First-principles data

MACE-MPA-0 (machine-learned potential) gives NaAlSe2 in C2 (-1.2% uniaxial strain along [010]) a volume of 36.5 Å³/atom. When unstrained NaAlSe2 (C2/c) is measured, the volume is 24.88 Å³/atom (diffraction).
LDA predicts that hexagonal lithium phosphide has a volume of 13.7 Å³/atom. As measured, it has a volume of 14.63 Å³/atom (167 K, diffraction).
HSE06 gives cesium hexabromotungstate(V) in R-3m (+4.5% biaxial strain in the (0001) plane) a volume of 40.4 Å³/atom.
CHGNet 0.3.0+D3(BJ) (machine-learned potential) predicts that yttrium indium oxide in Pnma has a volume of 13.1 Å³/atom. Experiment gives YInO3 (P63cm) a volume of 13.86 Å³/atom (diffraction).
rev-vdW-DF2 gives Na3H2At in I4/mmm (-1% biaxial strain in the (001) plane) a volume of 21.2 Å³/atom.
r²SCAN gives MgHfPtZn in F-43m (at 10 GPa) a volume of 15.8 Å³/atom.
r²SCAN gives ordered Hf0.5Ti0.5Ge2 in Amm2 a volume of 17.0 Å³/atom.
SOGGA predicts that ordered Hf0.5Ti0.5Nb4 in Cmmm has a volume of 17.6 Å³/atom.
PBEsol predicts that LiSrP in P63/mmc has a volume of 21.6 Å³/atom.
HSE06 gives Ga4C2SSe in I-4 a volume of 16.4 Å³/atom.
MS0 predicts that Rh2CdHg3 in Cmmm has a volume of 17.6 Å³/atom.
EAM (force field) gives AuAg3 in I4/mmm (-3% biaxial strain in the (001) plane) a volume of 16.6 Å³/atom.